Simulation summary

- Ti4Hf4CN7 (space group Amm2): MACE-MPA-0 (machine-learned potential) (remark: without LO-TO splitting) highest phonon wavenumber at q = 0 (without LO–TO splitting) 582 cm-1
- galena (lead sulfide) (space group No. 225): GGA-PBEsol mean atomic volume 26.1 Å³ per atom [experimental value: volume = 26.06 Å³/atom (250 K, diffraction)]
- ordered OsGe0.25Si0.75 (space group No. 146), +3% biaxial strain in the (11-20) plane: GGA-PBEsol (remark: doubtful: the gap is so narrow that the bands may be inverted) directionally averaged hole effective mass (harmonic mean) 0.775 m0
- Li2CoMn3O8 (space group R-3m): GGA-PBE cell parameter a 5.737 angstrom, lattice constant c 14.14 angstrom, mass density 4.519 g/cm³, mean NN distance 1.930 angstrom, minimum first-shell distance around O 1.924 angstrom, first-shell O bond distance (max.) 1.950 angstrom
- ZrTe2 (space group P-3m1), +2% biaxial strain in the (0001) plane: r2SCAN meta-GGA electronic DOS in a window of about ±0.2 eV centered on the Fermi energy 0.228 states/eV per atom, mean Fermi speed 4.538 10⁵ m/s
- Fe3Co (space group Cmmm): GGA-PBE cell parameter a 2.837 angstrom, cell parameter along the b axis 4.029 angstrom, lattice constant c 8.048 angstrom, mass density 8.175 g/cm³, mean NN distance 2.453 angstrom, minimum first-shell distance around Fe 2.449 angstrom
- AlTaC2 (space group P4/mmm): MACE-MPA-0 (machine-learned potential) formation energy per atom -0.09 eV/atom
- Rb2O (space group R-3m): GW (G₀W₀@PBE) theoretical band gap 0.47 eV